Crystal	Symmetry	System	lab value	Method	Remark	Result
rubidium bromide	P6_3/mmc, hexagonal	-	RbBr (rocksalt, Fm-3m): band gap = 7.4 eV	GGA-PBE	-	theoretical bandgap energy 4.02 eV
wurtzite indium antimonide	P6_3mc, hexagonal	-	InSb (F-43m): volume = 33.98 Å³/atom (diffraction)	r2SCAN meta-GGA	-	average volume per atom 35.2 A^3/atom
alpha-pentatantalum trisilicide	-	-	a = 6.516 Å (T2, tetragonal), density = 13.06 g/cm³ (given as specific gravity)	DFT-LDA	-	cell length a 6.477 angstrom; lattice constant c 11.76 angstrom; mass density 13.32 g/cm^3; average nearest-neighbor distance ⟨dNN⟩ 2.540 angstrom; shortest Si nearest-neighbour distance 2.388 angstrom; longest Si bond length in the first coordination shell 2.939 angstrom
LuSc6AlN8	Pmm2	-	-	MACE-MPA-0 (machine-learned potential)	-	lowest optical phonon frequency at Γ (imaginary shown as negative) -166.6 cm-1
CsKH6SnO6	R3, rhombohedral	+3% biaxial strain in the (0001) plane, other dimensions held	-	r2SCAN meta-GGA	-	me* 0.43 m₀
gadolinium scandate	Pnma, orthorhombic	-1.5% biaxial strain in the (001) plane	unstrained GdScO3 (Pnma): volume = 12.47 Å³/atom (diffraction)	SevenNet-0 (machine-learned potential)	-	average volume per atom 12.6 A^3/atom
Ca2ZrTiO6	P4/mmm	-	-	GGA-PBEsol	-	E_form -3.18 eV per atom
arsenic trichloride	P2_12_12_1, orthorhombic	-	-	rev-vdW-DF2	-	E_form -0.84 eV per atom
ZrHfCo4Si4	C2/m, monoclinic	+2% biaxial strain in the (010) plane	-	DFT-LDA	-	N(E) within ~0.2 eV of EF 0.541 states/eV per atom
ordered Ga2S1.5Te1.5	Immm, orthorhombic	-	-	GGA-PBE	-	average volume per atom 22.9 A^3/atom
titanium orthosilicate	Cmmm, orthorhombic	-	-	GGA-PBEsol	-	harmonic mean of the directional hole effective masses 1.777 m₀; GH 149.6 GPa; E_VRH 375.8 GPa; Poisson's ratio (Voigt–Reuss–Hill average) 0.256; isotropic aggregate VP 10.36 km s⁻¹
Sc2InAlN4	P4/mmm	-	-	GGA-PBEsol	-	bulk modulus 201 GPa
ordered PdSi0.25Ge0.75	I4mm, tetragonal	-0.8% uniaxial strain along [100]	-	GGA-PBE	-	lattice constant c 10.39 angstrom; mass density 8.893 g/cm^3; average nearest-neighbor distance ⟨dNN⟩ 2.565 angstrom; shortest Pd nearest-neighbour distance 2.495 angstrom; longest Pd bond length in the first coordination shell 3.029 angstrom; mean transverse normal strain 0.180 %
AlCrO2Cl2	Pmm2, orthorhombic	+1.5% uniaxial strain along [010]	-	rev-vdW-DF2	-	average volume per atom 15.5 A^3/atom
Al5Cu3Pt2	P4/mmm, tetragonal	+1.5% biaxial strain in the (001) plane, other dimensions held	-	GGA-PBE	-	strain energy 5.153 meV/atom; direction-averaged in-plane stress σip (positive for tension) 3.610 GPa
InAuO	Cmme	-	-	GGA-PBE	-	N(E) within ~0.2 eV of EF 0.068 states/eV per atom
Na2Ge2Se5	Cmcm, orthorhombic	-2.4% uniaxial strain along [010], other dimensions held	-	GGA-PBEsol	-	strain energy 1.691 meV/atom; σ (uniaxial, tension positive) -0.653 GPa
Mo3Ta	Cmmm, orthorhombic	-	-	GGA-PBEsol	-	N(E) within ~0.2 eV of EF 0.470 states/eV per atom; average Fermi velocity 7.107 10⁵ m/s; directionally averaged bare plasma frequency 7.202 eV; ρ × λ (directional average) 8.395 10⁻¹⁶ Ω m²
TaO2F	P42/mmc	-	-	DFT-LDA	-	average volume per atom 14.8 A^3/atom
C15 Co2Nb	Fd-3m, cubic	-	volume = 12.95 Å³/atom (diffraction)	GGA-PBE	-	average volume per atom 12.6 A^3/atom
ordered Hf0.75Ti0.25O2	Amm2, orthorhombic	on the lattice of Hf3ZrO8	-	GGA-PBEsol	-	theoretical minimum direct energy gap 2.729 eV
orthorhombic copper germanium selenide	Imm2, orthorhombic	-1.5% biaxial strain in the (001) plane, other dimensions held	-	r2SCAN meta-GGA	-	N(E) within ~0.2 eV of EF 0.112 states/eV per atom; strain energy 5.008 meV/atom; direction-averaged in-plane stress σip (positive for tension) -2.381 GPa
GeBi2S2Te2	R3m, rhombohedral	-	-	PET-OMAD-S (machine-learned potential)	doubtful: it includes the strain energy of another functional's geometry	E_form -0.18 eV per atom
wurtzite Si0.5Ge0.5	-	-	-	r2SCAN meta-GGA	-	mass density 3.929 g/cm^3; average nearest-neighbor distance ⟨dNN⟩ 2.396 angstrom; cell length a 3.903 angstrom; lattice constant c 6.452 angstrom; shortest Si nearest-neighbor distance 2.396 angstrom
Ge2STe	Cm	-3% uniaxial strain along [010]	-	GW (G0W0@PBEsol)	-	theoretical minimum direct energy gap 0.505 eV
ordered Hf0.5Zr0.5N	P4/mmm, tetragonal	-	-	MACE-MPA-0 (machine-learned potential)	-	E_form -1.78 eV per atom
Ru2Pt	I4/mmm, tetragonal	-	-	WC	-	N(E) within ~0.2 eV of EF 0.905 states/eV per atom; average Fermi velocity 5.309 10⁵ m/s
GaBNSb	P3m1, trigonal	-	-	WC	-	E_form 0.07 eV per atom
Cd6SSe5	P3m1	-	-	GGA-PBEsol	doubtful: it includes the strain energy of another functional's geometry	E_form -0.55 eV per atom
Ag3LiO2	R-3m, rhombohedral	-	-	r2SCAN+D3(BJ)-ATM	-	lowest optical phonon frequency at Γ (imaginary shown as negative) 39.80 cm-1
alpha-bismuth	-	-	bulk modulus = 31.5 GPa (300 K)	GGA-PBE	-	bulk modulus 30 GPa
Bi2SnSe4	-	atomically thin sheet	-	GGA-PBE	doubtful: so small a gap may close between the k-points	theoretical bandgap energy 0.06 eV